Simulation summary

When a sheet of WMoTe4 is calculated with PBEsol, the a is 3.494 Å, the unit-cell edge length b is 6.053 Å, the mean nearest-neighbour distance is 2.706 Å, the separation of the outermost nuclei along the surface normal is 3.613 Å, the smallest first-neighbour distance of tellurium is 2.705 Å and the maximum first-shell Te–neighbour separation r$_{max}$ is 2.711 Å.
We ran PBE on Pt1 Si1 V6 (Pm$\bar{3}$) and found that its a is 4.760 Å, its density ρ is 8.145 g/cm^3, its mean nearest-neighbour distance is 2.411 Å, its smallest first-neighbour distance of silicon is 2.649 Å and its maximum first-shell Si–neighbour separation r$_{max}$ is 2.649 Å.
We ran PBE on Hf1 O8 Zr3 (Amm2) (uniaxial strain ∥ [100]: -3%) and found that its a is 3.507 Å, its unit-cell edge length b is 7.365 Å, its cell length c is 10.57 Å, its density ρ is 7.054 g/cm^3, its mean nearest-neighbour distance is 2.062 Å and its smallest first-neighbour distance of zirconium is 2.050 Å.
We ran rev-vdW-DF2 on CdI2-type FeI$_2$ and found that its a is 3.959 Å, its cell length c is 6.626 Å, its density ρ is 5.716 g/cm^3, its mean nearest-neighbour distance is 2.801 Å, its smallest first-neighbour distance of iodine is 2.801 Å and its maximum first-shell I–neighbour separation r$_{max}$ is 2.801 Å. Experiment gives it a = 4.04, c = 6.74 Å (CdI2 type) and a density of 5.315 g/cm³.
We ran r²SCAN on B3 Ca3 Li1 Mg1 N6 (R$\bar{3}$m) ((0001) plane strained biaxially by +3.6%) and found that its a is 10.38 Å, its cell length c is 5.674 Å, its density ρ is 2.521 g/cm^3, its mean nearest-neighbour distance is 1.733 Å, its smallest first-neighbour distance of nitrogen is 1.336 Å and its maximum first-shell N–neighbour separation r$_{max}$ is 1.336 Å.
When C1 Mo1 N5 Nb5 (P3m1) (under 8 GPa) is calculated with r²SCAN, the a is 3.092 Å, the cell length c is 15.19 Å, the density ρ is 8.481 g/cm^3, the mean nearest-neighbour distance is 2.173 Å and the mean bond length between the Mo site and its 6 nearest neighbours is 2.179 Å.
We ran PBEsol on Al3 In1 O6 (R3) ((0001) plane strained biaxially by +1.6%) and found that its a is 5.045 Å, its cell length c is 13.19 Å, its density ρ is 5.000 g/cm^3, its mean nearest-neighbour distance is 1.916 Å, its smallest first-neighbour distance of indium is 2.083 Å and its maximum first-shell In–neighbour separation r$_{max}$ is 2.296 Å.
We ran PBEsol on Bi3 Eu1 (P4/mmm) (remark: doubtful: the k-mesh, or the interpolation on it, may be too coarse) and found that its a is 4.895 Å, its cell length c is 4.975 Å, its mean nearest-neighbour distance is 3.462 Å, its smallest first-neighbour distance of bismuth is 3.462 Å and its maximum first-shell Bi–neighbour separation r$_{max}$ is 3.490 Å.
We ran PBE on MgHfTa2O8 (C2) and found that its a is 6.804 Å, its unit-cell edge length b is 10.80 Å, its cell length c is 4.942 Å, its density ρ is 8.516 g/cm^3, its mean nearest-neighbour distance is 1.952 Å and its lattice angle β of the conventional cell is 131.9 deg.
We ran PBEsol on Ag2 Li2 Nb1 O12 Ta3 (R3) ((0001) plane strained biaxially by -1.6%) and found that its a is 5.254 Å, its cell length c is 28.09 Å, its density ρ is 7.842 g/cm^3, its mean nearest-neighbour distance is 1.976 Å, its smallest first-neighbour distance of lithium is 2.099 Å and its maximum first-shell Li–neighbour separation r$_{max}$ is 2.251 Å.
We ran PBEsol on hexagonal InN ((11$\bar{2}$0) plane strained biaxially by -0.5%) and found that its a is 3.530 Å, its cell length c is 5.688 Å, its density ρ is 6.938 g/cm^3, its mean nearest-neighbour distance is 2.153 Å, its smallest first-neighbour distance of nitrogen is 2.153 Å and its maximum first-shell N–neighbour separation r$_{max}$ is 2.161 Å. In experiments on unstrained InN (P63mc), the density is 6.88 g/cm³. In experiments on unstrained InN (wurtzite, P63mc), a = 3.544, c = 5.718 Å.
When As17 Eu6 Li6 (I$\bar{4}$3m) is calculated with PBE+U, the a is 11.12 Å.
When α-anhydrous cadmium sulfate (+3% (100) biaxial strain) is calculated with PBE, the a is 6.443 Å, the unit-cell edge length b is 5.003 Å, the cell length c is 5.034 Å, the density ρ is 4.267 g/cm^3, the mean nearest-neighbour distance is 1.621 Å and the smallest first-neighbour distance of sulfur is 1.474 Å. When CdSO4 (Pmn21) is measured, a = 6.558, b = 4.698, c = 4.719 Å (diffraction, on the paper's own axes). When unstrained CdSO4 (orthorhombic, Pmn21) is measured, the density is 4.691 g/cm³.
When Ag3As (Pmm2) (-2% biaxial strain in the (001) plane) is calculated with r²SCAN, the a is 2.928 Å, the unit-cell edge length b is 4.599 Å, the cell length c is 5.259 Å, the density ρ is 9.345 g/cm^3, the mean nearest-neighbour distance is 2.841 Å and the smallest first-neighbour distance of arsenic is 2.830 Å.
We ran r²SCAN on As2 Ga1 In1 (P3m1) and found that its a is 4.151 Å, its cell length c is 6.864 Å, its density ρ is 5.421 g/cm^3, its mean nearest-neighbour distance is 2.506 Å, its smallest first-neighbour distance of indium is 2.591 Å and its maximum first-shell In–neighbour separation r$_{max}$ is 2.647 Å.
We ran PBEsol on N1 Zr1 (P6$_3$/mmc) ((0001) plane strained biaxially by -1.5%) and found that its a is 3.118 Å, its cell length c is 5.484 Å, its density ρ is 7.571 g/cm^3, its mean nearest-neighbour distance is 2.263 Å, its smallest first-neighbour distance of nitrogen is 2.263 Å and its maximum first-shell N–neighbour separation r$_{max}$ is 2.263 Å. Experiment gives unstrained N1 Zr1 (cubic, Fm-3m) a density of 7.3 g/cm³ (293 K).